When W4TiC5 (Amm2) is calculated with LDA, the cell volume per atom is 10.2 Å³ per atom. We ran HSEsol on IrNiCuAl (F-43m) (on the lattice of IrPtCuAl) and found that its calculated E_gap is 0.00 eV. We ran r2SCAN+D3(BJ)-ATM on Li2O (Fm-3m) (+2.4% biaxial strain in the (110) plane) and found that its lowest zone-centre optic mode frequency (negative when imaginary) is 412.7 cm⁻¹, its mean clamped-ion dielectric constant is 2.741 and its n_∞ (orientational average) is 1.655. Experimentally, unstrained Li2O (Fm-3m) has an electronic permittivity of 2.68 (infrared reflectivity). Experimentally, unstrained Li2O (antifluorite (C1), Fm-3m) has a refractive index of 1.644 (at 589 nm). When SrZnCdF6 (P312, no. 149) ((0001) plane strained biaxially by +2%) is calculated with CHGNet 0.3.0 (machine-learned potential), the strain energy per atom is 2.520 meV/atom and the direction-averaged in-plane stress σ_ip (positive for tension) is 1.264 GPa. When vulcanite CuTe (biaxially strained by +4.5% in the (001) plane, cell otherwise fixed) is calculated with rVV10, the lowest zone-centre optic mode frequency (negative when imaginary) is 63.46 cm⁻¹. When Sn2Cu (I4/mcm, no. 140) is calculated with HSE06, the calculated E_gap is 0.00 eV. When MnTe (Cmc2_1, no. 36) (uniaxial strain ∥ [100]: +1.6%) is calculated with HSE06, the maximum zone-centre vibrational frequency of the computational cell is 188.2 cm⁻¹, the largest single-site spin moment (m_max) is 4.621 Bohr magnetons, the strain energy per atom is 0.924 meV/atom and the σ (uniaxial, tension positive) is 0.573 GPa. Experimentally, unstrained MnTe (NiAs type, P63/mmc) has an ordered moment of 5 μB (for Mn). When Pt2Cu5Ni (I4/mmm) (+2% biaxial strain in the (100) plane) is calculated with HSE06, the calculated E_gap is 0.00 eV. We ran LAK on HfTi2FeOs2Al6 (Imm2) (remark: doubtful: it includes the strain energy of another functional's geometry) and found that its formation energy from the elements is -0.44 eV per atom. When NaMgP (P4/nmm, no. 129) is calculated with PBEsol, the formation energy from the elements is -0.61 eV per atom. We ran LAK on AlPbO3 (P-31m, no. 162) (remark: doubtful: it includes the strain energy of another functional's geometry) and found that its formation energy from the elements is -2.09 eV per atom. We ran MS-B86bl on Ni7Al (I4/mmm, no. 139) and found that its net spin moment is 0.44 μ_B/atom.